- ZnS [Pm-3m]: DFT (r2SCAN) mean atomic volume 16.0 Å³/atom [measured: ZnS (P63mc): volume 19.81 Å³/atom (diffraction)]
- CoNiGe2Si2 [R3m], +2% equibiaxial strain in (0001): DFT (PBEsol) mean atomic volume 14.1 Å³/atom
- orthorhombic CaTiO3 [Pnma]: DFT (PBEsol) mean atomic volume 11.1 Å³/atom [measured: volume 11.18 Å³/atom (diffraction)]
- Cu5Co6Ga [Cmmm]: HSEsol (remark: doubtful: it relaxed to a cell whose proportions differ from the given one's by over 8%) mean atomic volume 11.7 Å³/atom
- Mg2HfZrRh2Ga2 [P-4m2], P-4m2 order with 100% unlike pairs: DFT (PBEsol) mean atomic volume 16.6 Å³/atom
- W4Cr3ReSn4 [Amm2]: DFT (r2SCAN) mean atomic volume 17.4 Å³/atom
- C6H5FN2 [P-1]: r2SCAN+D3(BJ) mean atomic volume 10.0 Å³/atom
- Mg2LaBiO6 [R3]: MACE-MPA-0 (machine-learned potential) mean atomic volume 13.1 Å³/atom
- MnFe6Ge6 [Immm]: MACE-MPA-0 (machine-learned potential) mean atomic volume 13.6 Å³/atom
- C12H24N2Te2 [P-1]: r2SCAN+D3(BJ)-ATM+SOC mean atomic volume 10.0 Å³/atom
- Hf4Mo [R-3m]: hybrid DFT (HSE06) mean atomic volume 20.8 Å³/atom
- La12In3Al [P4/mmm]: DFT (PBEsol) mean atomic volume 30.3 Å³/atom
- CuAsN2 [Fdd2], I-4 ordering: DFT (PBEsol) mean atomic volume 11.1 Å³/atom
- HfWSi [P-62m]: DFT (PBEsol) mean atomic volume 16.1 Å³/atom
- W3Pt [Pm-3n]: DFT (r2SCAN) mean atomic volume 15.7 Å³/atom
- RbKCo4Te4 [C2/m], spins alternating (110) planes: DFT-LDA mean atomic volume 22.3 Å³/atom
- Ba2SrRuS6 [I4/m]: DFT (PBEsol) mean atomic volume 24.1 Å³/atom
- NaLaAg2Cl6 [R3], at 6 GPa: DFT (PBEsol) (remark: doubtful: it relaxed to a cell whose proportions differ from the given one's by over 8%) mean atomic volume 22.1 Å³/atom
- FeCo7 [Pmmm]: DFT (PBEsol) mean atomic volume 10.5 Å³/atom
- Z-phase NbCrN: r2SCAN+rVV10 mean atomic volume 11.2 Å³/atom [measured: volume 11.36 Å³/atom (diffraction)]
- InGa6As3Sb4 [R3m], -2% biaxial strain in the (0001) plane: DFT (PBEsol) mean atomic volume 26.1 Å³/atom
- Cd3Se2Te [P3m1]: SevenNet-0 (machine-learned potential) mean atomic volume 32.0 Å³/atom
- CaCu2Te2 [P-3m1]: SevenNet-0 (machine-learned potential) mean atomic volume 24.5 Å³/atom
- AgNiS2 [P6_3/mmc], +0.75% equibiaxial strain in (0001): DFT (PBEsol) mean atomic volume 17.1 Å³/atom